Crystal & Symmetry & System & Method & Remark & Result & experiment \\
\hline
ZnPd$_2$V & #123 & - & SevenNet-l3i5 (machine-learned potential) & without LO-TO splitting & maximum zone-center phonon frequency (no LO-TO splitting) 259 cm⁻¹ & - \\
Ag$_8$Ca$_3$Sr & #5 & - & optPBE-vdW & doubtful: it includes the strain energy of another functional's geometry & enthalpy of mixing ΔH$_{mix}$ from the Imma end members CaAg$_2$ and SrAg$_2$ 4.737 meV/atom & - \\
Fe$_4$SiGe$_3$ & #146 & - & DFT-HSE06 & - & calculated band gap E$_g$ 0.00 eV & - \\
Ca2CoTeO6 & P21/c & - & DFT-r2SCAN & doubtful: the cell isn't fully relaxed & highest spin magnetic moment among all atomic sites 2.637 Bohr magnetons & ordered moment 2.37 μB (for Co, at 2.2 K, by neutron diffraction, on a powder) \\
AlIn$_2$NP$_2$ & #44 & (010) slab, d$_{slab}$ = 9.8 Å & DFT (LDA) & - & CBM depth below vacuum 4.71 eV & - \\
La$_4$SrSe$_5$ & #139 & (110) slab, d$_{slab}$ = 12.1 Å & DFT-r2SCAN & - & WF 2.30 eV & - \\
Sc$_2$Ba$_2$Sb$_2$P & #139 & neutral P antisite on the Sb site, cell size N$_{atoms}$ = 35 & DFT-r2SCAN & - & DOS within ~0.4 eV of E$_F$ 0.758 states/eV per atom & - \\
InAs & P42/mnm & (001) surface, 4.3 Å film & DFT-r2SCAN & - & CBM depth below vacuum 3.65 eV & InAs (F-43m): electron affinity 4.9 eV (300 K) \\